DFT results

[LDA] hexagonal GdCl₃: magnetic moment = 1.8 μB/atom [expt.: saturation moment per atom 1.75 μB]
[PBEsol] zincblende NiO: density of states within about 0.2 eV of the Fermi level = 0.944 states/eV per atom, mean Fermi velocity = 2.678 10⁵ m/s, spin polarisation near the Fermi level = -39.97 %, largest spin moment on one atom = 1.341 μB [expt.: NiO (rock salt, Fm-3m): ordered moment 1.8 μB (for Ni, approximate)]
[PBEsol] mercury zinc sulfide (HgZnS₂) (P3m1): lattice constant a = 3.948 Å, lattice constant c = 6.579 Å, density = 6.172 g/cm³, mean distance to the nearest neighbour = 2.378 Å, shortest distance from Zn to its first shell of neighbours = 2.311 Å, longest distance from Zn to its first shell of neighbours = 2.382 Å
[MACE-MPA-0 (machine-learned potential)] α′-Ag₃In, +1% uniaxial deformation along [001]: lowest optical phonon at the zone centre (negative if imaginary) = 79.90 cm⁻¹
[revPBE] molybdenum rhenium telluride (MoReTe₄) (P6̄m2): magnetic moment = 0.1 μB/atom
[PBEsol] Ni2InGe (Fm-3m): formation energy = -0.1 eV/atom
[LDA] GeBi₂S₄, two-dimensional (2D) nanosheet (remark: doubtful): work function = 6.1 eV
[PBEsol] lanthanum palladium nickel oxide (La₄PdNiO₈) (C2/m) (remark: not the ground state): density of states within about 0.4 eV of the Fermi level = 0.197 states/eV per atom, spin polarisation near the Fermi level = -15.88 %, largest spin moment on one atom = 0.902 μB
[rSCAN] lutetium indium tantalum oxide (LuInTa₂O₈) (P2), biaxially strained by +3% in the (001) plane: calculated band gap = 4.1 eV
[SevenNet-0 (machine-learned potential)] gallium scandium oxide (GaScO₃) (R32): lowest optical phonon at the zone centre (negative if imaginary) = 159.1 cm⁻¹
[WC] Co (Fd3̄m): magnetic moment = 1.7 μB/atom [expt.: Co (phase not stated): saturation moment per atom 1.72 μB (saturation moment)]
[LDA] chromium tungsten molybdenum nitride (Cr₂WMoN₄) (P3m1): density of states within about 0.4 eV of the Fermi level = 0.538 states/eV per atom
[SevenNet-l3i5+D3(BJ) (machine-learned potential)] CdZnO2 (R3m), -1% biaxial strain in the (11-20) plane: volume = 14 Å³/atom
[GFN1-xTB (tight binding)] indium aluminum nitride (In₅Al₂N₇) (C2), biaxially strained by +1.6% in the (001) plane: volume = 16 Å³/atom
[vdW-DF2] tantalum niobium tungsten sulfide (TaNbW₂S₈) (P1), biaxially strained by -3% in the (100) plane (remark: doubtful: the average over energy may be far from the value at the Fermi level itself, and can even change the other way): density of states within about 0.4 eV of the Fermi level = 0.436 states/eV per atom
[PBE] hollandite KRu₄O₈, -0.5% uniaxial deformation along [001]: volume = 12 Å³/atom [expt.: unstrained KRu4O8 (I4/m): volume 11.75 Å³/atom (diffraction)]